Calculated properties

| Crystal | Space group | System | Method | Computed band gap Eg [eV] | experimental value |
|---|---|---|---|---|---|
| TiTaMoO6 | P-31m, No. 162 | - | r2SCAN+U | 1.89 | - |
| La5Mg4Al | R-3m, No. 166 | - | r2SCAN | 0.00 | - |
| Mg2NbB6 | P6/mmm, No. 191 | without spin polarization | r2SCAN | 0.00 | - |
| K2NiMnF6 | I4/mmm, No. 139 | - | r2SCAN+U | 3.82 | - |
| SrPdAl2H2 | Cmcm, No. 63 | without spin polarization | r2SCAN | 0.00 | - |
| Ta5O7 | I-4m2, No. 119 | - | r2SCAN | 0.00 | - |
| chalcopyrite AGS | I-42d, No. 122 | - | HSE06 | 2.13 | band gap 2.73 eV (chalcopyrite, 300 K) |
| tetragonal CsPb2Br5 | I4/mcm | - | HSE06 | 3.87 | optical gap 3.26 eV (tetragonal, powder, UV-visible absorption spectroscopy) |